Computed values

Within PBEsol, Lu₂C₃N₆ (space group #167) is found to have a mean atomic volume of 15.1 A^3/atom. As measured, it has a volume of 15.13 Å³/atom (293 K, diffraction).
Within HISS, Ti₅Al₂ (space group #12) (under an applied pressure of 12 GPa) is found to have a mean atomic volume of 15.2 A^3/atom.
Li₂Ba₂ZrSeS₄ (space group #12) was studied in PET-OMat-S (machine-learned potential), where its mean atomic volume equals 24.9 A^3/atom.
Within LDA, Ta₂ZrMoP₄ (space group #156) is found to have a mean atomic volume of 15.5 A^3/atom.
Within SevenNet-0 (machine-learned potential), In₂B₂AsBi₃ (space group #5) (remark: doubtful: it relaxed to a cell whose proportions differ from the given one's by over 8%) is found to have a mean atomic volume of 25.3 A^3/atom.
Within PBEsol, TaVGa (space group #74) (biaxially strained by +0.5% in the (100) plane) is found to have a mean atomic volume of 14.9 A^3/atom.
Within PBEsol, MgHg2S3 (space group Cmc21) is found to have a mean atomic volume of 24.3 A^3/atom.
Within PBEsol, Zn₃Ag₃Al₂ (space group #189) is found to have a mean atomic volume of 15.9 A^3/atom.
Within r2SCAN+rVV10, 2H-WSe₂ (biaxially strained by +3% in the (0001) plane) is found to have a mean atomic volume of 21.6 A^3/atom. Experimentally, unstrained WSe2 (P63/mmc) has a volume of 20.15 Å³/atom (diffraction).
Within vdW-DF-cx, CsNO₃ (space group #155) is found to have a mean atomic volume of 21.8 A^3/atom. Experimentally, CsNO3 (P31) has a volume of 17.70 Å³/atom (diffraction).
ordered K₀.₅Rb₀.₅NaS (space group #99) was studied in WC, where its mean atomic volume equals 26.7 A^3/atom.
Within PBEsol, La₂AuAg₃ (space group #25) (under an applied pressure of 1 GPa) is found to have a mean atomic volume of 23.0 A^3/atom.
C (space group Fd-3m) (+1.2% biaxial strain in the (110) plane) was studied in PBEsol, where its mean atomic volume equals 5.7 A^3/atom. Measurements on unstrained C (Fd-3m) find a volume of 5.67 Å³/atom (293 K, diffraction).
Within PET-MAD-S 1.6 (machine-learned potential), AlBNP (space group #156) is found to have a mean atomic volume of 11.5 A^3/atom.
Within rVV10, TiMoReS₆ (space group #8) (under an applied pressure of 4.5 GPa) is found to have a mean atomic volume of 17.2 A^3/atom.
Within HSE06, Cd₂MnSe₃ (space group #186) (remark: not the ground state) is found to have a mean atomic volume of 28.1 A^3/atom.
ordered InP₀.₅Sb₀.₅ (space group #160) was studied in r2SCAN, where its mean atomic volume equals 30.3 A^3/atom.
Li₄OI₂ (space group #139) was studied in r2SCAN-L, where its mean atomic volume equals 19.0 A^3/atom.
La₂PtPdP₂ (space group #187) (biaxially strained by +2% in the (0001) plane) was studied in PET-OMat-S (machine-learned potential), where its mean atomic volume equals 21.7 A^3/atom.
Within PET-OMat-S (machine-learned potential), Ca₂P₂O₇ (space group #12) is found to have a mean atomic volume of 13.5 A^3/atom. As measured, Ca2P2O7 (P41) has a volume of 12.27 Å³/atom (diffraction).
Ca4ZnHg3As4 (space group P1) was studied in HISS, where its mean atomic volume equals 25.0 A^3/atom.
Zr₅Ga (space group #65) was studied in PET-OMat-S (machine-learned potential), where its mean atomic volume equals 21.6 A^3/atom.
Within PBEsol, Fe2CuAl3 (space group P4/mmm) is found to have a mean atomic volume of 11.9 A^3/atom.
HfPd₂ (space group #191) was studied in r2SCAN+SOC, where its mean atomic volume equals 16.9 A^3/atom.
Within r2SCAN+rVV10, YPt₄In (space group #216) is found to have a mean atomic volume of 18.0 A^3/atom.
Within r2SCAN, Sr₂HgO₃ (space group #139) is found to have a mean atomic volume of 16.3 A^3/atom.
epsilon-Fe2N-type W₂C was studied in r2SCAN, where its mean atomic volume equals 12.5 A^3/atom.
ordered Ba₀.₅Sr₀.₅ZnSn (space group #164) was studied in HSE06, where its mean atomic volume equals 30.1 A^3/atom.
Cs₄AuCuAs₂ (space group #12) (under an applied pressure of 4 GPa) was studied in PBEsol+D3, where its mean atomic volume equals 28.3 A^3/atom.
CdSnN₂ (space group #122) was studied in PBEsol, where its mean atomic volume equals 15.5 A^3/atom.
Within r2SCAN+SOC, MoAlSi (space group #43) is found to have a mean atomic volume of 14.2 A^3/atom.
Within PET-OMat-S (machine-learned potential), half-Heusler ScPdSb is found to have a mean atomic volume of 21.6 A^3/atom.